wurtzite Si0.5Ge0.5 in #186, under biaxial strain of -2.4% in the (0001) plane / DFT-PBEsol / volume 20.4 Å³/atom
HfPtSi2 in #31 / PET-OMat-S (machine-learned potential) / volume 15.7 Å³/atom
Mg2Pb in Fm-3m / DFT-r2SCAN / volume 26.5 Å³/atom; vs experimental value: volume = 26.62 Å³/atom (diffraction)
AlBAs2 in R3m / r2SCAN+D4 / volume 18.1 Å³/atom